YGaN2 in R-3m by PBE (remark: without LO-TO splitting) => highest Γ-point phonon frequency 565 cm-1
Mg2AlNbS6 in R3 by PET-OMat-S (machine-learned potential) (remark: without LO-TO splitting) => highest Γ-point phonon frequency 384 cm-1
CdAs2O6 in P-31m, (0001) biaxial strain, ε = +1% by PBEsol (remark: without LO-TO splitting) => highest Γ-point phonon frequency 715 cm-1
Hf3N4 in I-43d by PBEsol (remark: without LO-TO splitting) => highest Γ-point phonon frequency 797 cm-1
wurtzite BeO, (10-10) biaxial strain, ε = +2.4% by Tersoff (force field) (remark: without LO-TO splitting) => highest Γ-point phonon frequency 1163 cm-1 [lab value: unstrained BeO (bromellite, P63mc): highest zone-centre phonon 1097 cm⁻¹ (Raman)]
PtCo3SnS2 in R-3m by PET-OMat-S (machine-learned potential) (remark: without LO-TO splitting) => highest Γ-point phonon frequency 414 cm-1
Mg4TeSe3 in R3m by MACE-MPA-0 (machine-learned potential) (remark: without LO-TO splitting) => highest Γ-point phonon frequency 305 cm-1
AlBN2 in R3m, 2.5 GPa by PBEsol (remark: without LO-TO splitting) => highest Γ-point phonon frequency 1030 cm-1
TiO2 in P3_221, (0001) biaxial strain, ε = -0.8% by PET-OMAD-S (machine-learned potential) (remark: without LO-TO splitting) => highest Γ-point phonon frequency 972 cm-1 [lab value: unstrained TiO2 (rutile, P42/mnm): highest zone-centre phonon 826 cm⁻¹ (Raman-active B2g mode)]
RuFe in Pm-3m by PET-OMat-S (machine-learned potential) (remark: without LO-TO splitting) => highest Γ-point phonon frequency 202 cm-1
MnFe3Ni12 in P4/mmm by SevenNet-0 (machine-learned potential) (remark: without LO-TO splitting) => highest Γ-point phonon frequency 292 cm-1
cubic WO3, (110) biaxial strain, ε = +1% by PBEsol (remark: without LO-TO splitting) => highest Γ-point phonon frequency 585 cm-1
K2PdCl4 in P4/mmm, (001) biaxial strain, ε = +1.5% by PBEsol (remark: without LO-TO splitting) => highest Γ-point phonon frequency 333 cm-1 [lab value: unstrained K2PdCl4 (P4/mmm): highest zone-centre phonon 332 cm⁻¹ (powder, far-infrared spectrum)]
CuInSiO4 in I212121 by MACE-MPA-0 (machine-learned potential) (remark: doubtful: it relaxed to a cell whose proportions differ from the given one's by over 8%; without LO-TO splitting) => highest Γ-point phonon frequency 833 cm-1
LaScO3 in P3m1, lattice parameters set to LaYO3 values by PBEsol (remark: without LO-TO splitting) => highest Γ-point phonon frequency 580 cm-1
SnGeO4 in Cmmm by PBE (remark: without LO-TO splitting) => highest Γ-point phonon frequency 744 cm-1